| formula | symmetry | system | experiment | method | remark | calculated band gap [eV] |
|---|---|---|---|---|---|---|
| CdO (cadmium oxide) | P6₃/mmc | (0001) surface, 11.8 Å film | bulk CdO (phase not stated): optical gap = 2.1 eV (table mostly from optical gaps) | PBEsol | - | 0.16 |
| Ag₂CdGeTe₄ | Fmm2 | - | - | r2SCAN | doubtful: so small a gap may close between the k-points | 0.09 |
| Ba₂V₂O₇ (barium pyrovanadate) | C2/m | - | Ba2V2O7 (P-1): band gap = 3.09 eV (powder, UV-visible absorption edge) | HSE12s | - | 5.28 |
| Li₂ZrF₆ (lithium hexafluorozirconate) | P3̄1m | (112̄0) surface, 5.0 Å film | - | HSE06 | - | 8.72 |
| AuNiSb | F4̄3m | (110) surface, 4.2 Å film | - | HSE06 | - | 0.00 |
| In₆MgSn₂ | P3̄m1 | (101̄1) surface, 8.2 Å film | - | HSE06 | - | 0.00 |
| Ti2Ru3Ga | P-3m1 | (10-10) surface, 3.7 Å film | - | HSE06 | - | 0.00 |
| AgAl₂Ti | I4̄m2 | (100) surface, 7.8 Å film | - | PBEsol | - | 0.00 |
| Ba₂SeTe | P4/mmm | (110) surface, 16.9 Å film | - | HISS+SOC | - | 2.52 |
| CeS2 | P4/nmm | (100) surface, 8.0 Å film | - | BEEF-vdW | - | 0.26 |
| AgHfZr₂ | P4/mmm | - | - | HSE06 | - | 0.00 |
| AlIn₄P₄Sb | Imm2 | - | - | LDA | doubtful: the gap is so narrow that the bands may be crossed or inverted | 0.10 |